r²SCAN+SOC gives Al4 N1 P2 Sb1 (P3m1) a mean density of states in a window of roughly ±0.2 eV centred on EF of 0.079 states/eV per atom.
PBEsol gives C3 Nb3 Ta1 W2 (P3m1) a single-crystal elastic constant C33 of 496.9 GPa, a single-crystal elastic constant C44 of 124.3 GPa, a Poisson's ratio νH in the Hill approximation of 0.273, an aggregate compressional wave velocity VP of 6.215 km/s, a polycrystalline shear wave velocity of 3.475 km/s and a θD from elastic constants of 486.9 K.
As measured, SbO2 (Pna21) has a band gap of 3.26 eV (powder, UV-vis absorption at room temperature). SCAN+rVV10 gives β-antimony(III,V) oxide a calculated bandgap energy of 2.67 eV.
HSE06 gives Ag4 S1 Te3 Zr1 (Cm) (remark: without LO-TO splitting) a maximum zone-center phonon frequency (no LO-TO splitting) of 360 cm^-1.
r²SCAN predicts that Ba1 Pd2 Zn1 (R-3m) (remark: doubtful: two programs disagree under PBEsol) has a lattice constant c of 16.38 Å.
PBEsol predicts that Cs2 Pt1 S2 (Immm) (remark: doubtful) has an electron effective mass of 0.94 m_e.
HSE06 gives Ir1 Rh1 W2 (I4/mmm) (remark: doubtful: it includes the strain energy of another functional's geometry) a ΔEf of -0.29 eV/atom.
PET-OMAD-S (machine-learned potential) predicts that Al1 As2 In3 Sb2 (P3m1) (+2% uniaxial strain along [0001], other dimensions held) has an E_strain of 3.436 meV per atom and an applied uniaxial stress (σ > 0 for tension) of 1.827 GPa.
Stillinger-Weber (force field) predicts that Hg2 S1 Se2 Zn1 (P3m1) has a single-crystal elastic constant C44 of 21.66 GPa, a Poisson's ratio νH in the Hill approximation of 0.332, an aggregate compressional wave velocity VP of 3.661 km/s, a polycrystalline shear wave velocity of 1.836 km/s and a θD from elastic constants of 209.1 K.
SevenNet-0 (machine-learned potential) predicts that strontium scandate (P2₁/m) has a shear modulus (VRH average) of 55.08 GPa, a Young's modulus (Voigt–Reuss–Hill average) of 142.6 GPa, a Poisson's ratio νH in the Hill approximation of 0.294, an aggregate compressional wave velocity VP of 6.830 km/s, a polycrystalline shear wave velocity of 3.687 km/s and a θD from elastic constants of 506.7 K.
PET-OMat-S (machine-learned potential) predicts that Cd3 Hg1 S3 Te1 (Pc) has a shear modulus (VRH average) of 15.56 GPa, a Young's modulus (Voigt–Reuss–Hill average) of 42.00 GPa, a highest zone-center phonon frequency of the computed cell of 267.6 cm^-1, a Hg₄S₃Te–Cd₄S₃Te mixing energy (Pmn21 endmembers as reference) of 1.915 meV per atom, a Poisson's ratio νH in the Hill approximation of 0.350 and an aggregate compressional wave velocity VP of 3.492 km/s.
r²SCAN gives BaHgAsH (P4/nmm) (-1.5% biaxial strain in the (001) plane, other dimensions held) (remark: without LO-TO splitting) a maximum zone-center phonon frequency (no LO-TO splitting) of 797 cm^-1.
vdW-DF-cx predicts that Al2 In1 N3 (Imm2) (-0.5% biaxial strain in the (010) plane) has a V/N of 11.9 Å^3/atom.
PBEsol predicts that Au3 Cu5 (Cmmm) (at 3 GPa) has a V/N of 13.3 Å^3/atom.
HSE06 predicts that HfNbAsP (P-6m2) has a mean density of states in a window of roughly ±0.2 eV centred on EF of 0.365 states/eV per atom.
r²SCAN gives As1 Ca2 Na1 Rb1 Sb1 (P4mm) a V/N of 35.7 Å^3/atom.